DFT results

cubic Cd4 S1 Te3 (P-43m) | PBEsol | shear modulus (Hill average): 14.60 GPa | Young's modulus (Hill average): 39.60 GPa | highest zone-centre vibration of the computed cell: 239.5 cm⁻¹ | energy of mixing from CdTe and CdS in the F-43m structure: 25.75 meV/atom | Poisson's ratio (Hill average): 0.356 | longitudinal speed of sound in a polycrystal: 3.393 km/s
hexagonal N3 Ta2 V1 (P-6m2) | PBEsol | density of states within about 0.2 eV of the Fermi level: 0.080 states/eV per atom | shear modulus (Hill average): 253.1 GPa | Young's modulus (Hill average): 613.2 GPa | elastic constant C11: 654.3 GPa | elastic constant C12: 202.5 GPa | elastic constant C13: 152.7 GPa
cubic N4 W1 Zr3 (Pm-3m) | LDA | density of states within about 0.2 eV of the Fermi level: 0.478 states/eV per atom
δ-Al3Ni2, +3% uniaxial strain along [0001] | PBEsol | lattice constant a: 3.981 Å | lattice constant c: 5.005 Å | density: 4.793 g/cm³ | mean distance to the nearest neighbour: 2.443 Å | shortest distance from Ni to its first shell of neighbours: 2.413 Å | longest distance from Ni to its first shell of neighbours: 2.726 Å [experiment: unstrained Al3Ni2 (P-3m1): density 4.9 g/cm³; unstrained Al3Ni2 (δ, hP5, P-3m1): a = 4.04 Å]
chalcopyrite AgGaTe2 | PBE | volume: 31 Å³/atom [experiment: volume 29.51 Å³/atom (diffraction)]
rhombohedral Cu1 O2 Y1 (R-3m), on the lattice of ScCuO2 | PBEsol | mean distance to the nearest neighbour: 1.844 Å | mean distance from the Y site to its 6 nearest neighbours: 2.142 Å
L12 Pt3In | PW91 | density of states within about 0.2 eV of the Fermi level: 0.749 states/eV per atom | mean Fermi velocity: 3.971 10⁵ m/s
tetragonal Al5 Mo1 Rh1 W1 (P4/mmm) | PBEsol | bulk modulus: 167 GPa
AgAuSn2 (P-3m1) | WC | density of states within about 0.2 eV of the Fermi level: 0.354 states/eV per atom | mean Fermi velocity: 10.50 10⁵ m/s
cubic F1 Li1 (Fm-3m), +2% biaxial strain in the (111) plane, other dimensions held | PBEsol | energy relative to the unstrained cell: 2.480 meV/atom | mean in-plane stress, positive in tension: 3.468 GPa
fluorite-type PtAl2 | PBE+rVV10L | lowest optical phonon at the zone centre (negative if imaginary): 233.0 cm⁻¹
zinc blende ZnO | LDA | volume: 11 Å³/atom [experiment: ZnO (P63mc): volume 11.90 Å³/atom (293 K, diffraction)]
hexagonal Pb1 S1 (P6_3/mmc) | SCAN | electron effective mass: 0.29 m_e [experiment: Pb1 S1 (halite, Fm-3m): electron mass 0.16 m_e (density-of-states)]
trigonal Nb2 Ti1 (P-3m1), on the lattice of TiW2 | LDA | density of states within about 0.2 eV of the Fermi level: 1.309 states/eV per atom | mean Fermi velocity: 2.990 10⁵ m/s
cubic Re1 W1 (Pm-3m) | r2SCAN (remark: doubtful) | mean Fermi velocity: 6.435 10⁵ m/s
HfSiO4 (I41/amd) | PBEsol | hole mass (harmonic mean over directions): 2.322 m_e
hexagonal N3 Nb2 Ta1 (P-6m2) | r2SCAN (remark: doubtful) | density of states within about 0.2 eV of the Fermi level: 0.059 states/eV per atom
CaZn2Sb2 (P-3m1), at 0.5 GPa | LDA | density of states within about 0.2 eV of the Fermi level: 0.046 states/eV per atom
alpha-CsCl, at 1.5 GPa | HSE06 | theoretical band gap: 6.5 eV [experiment: CsCl (CsCl type, Pm-3m) at ambient pressure: band gap 8.3 eV (mostly low-temperature values)]
rock salt NbC, at 6 GPa | PET-OMAD-S (machine-learned potential) | longitudinal speed of sound in a polycrystal: 7.788 km/s | transverse speed of sound in a polycrystal: 4.240 km/s | elastic Debye temperature: 637.2 K [experiment: NbC (Fm-3m) at ambient pressure: Debye temperature 742 K (from elastic constants, per gram-atom of alloy)]
AlB2-type YB2, -2.4% biaxial strain in the (0001) plane | r2SCAN | resistivity from phonons at 300 K (in the basal plane): 12.23 μΩ cm | resistivity from phonons at 300 K (along c): 14.98 μΩ cm | electron-phonon coupling constant λ: 0.424 | electrons' mean free path at 300 K: 10.13 nm [experiment: unstrained YB2 (P6/mmm): resistivity 39 μΩ cm (single crystal, in the basal plane, 293 K), resistivity 39 μΩ cm (300 K)]
tetragonal Cu1 Ru1 Ti2 (P4mm) | PBEsol | bulk modulus: 170 GPa
AlB2-type ScB2 (P6/mmm), at 20 GPa | PBEsol | volume: 9 Å³/atom [experiment: ScB2 (P6/mmm) at ambient pressure: volume 10.08 Å³/atom (diffraction)]
hexagonal Au1 Ge1 Lu1 (P6_3mc), at 4 GPa | PBE+SOC (remark: doubtful) | density of states within about 0.2 eV of the Fermi level: 0.136 states/eV per atom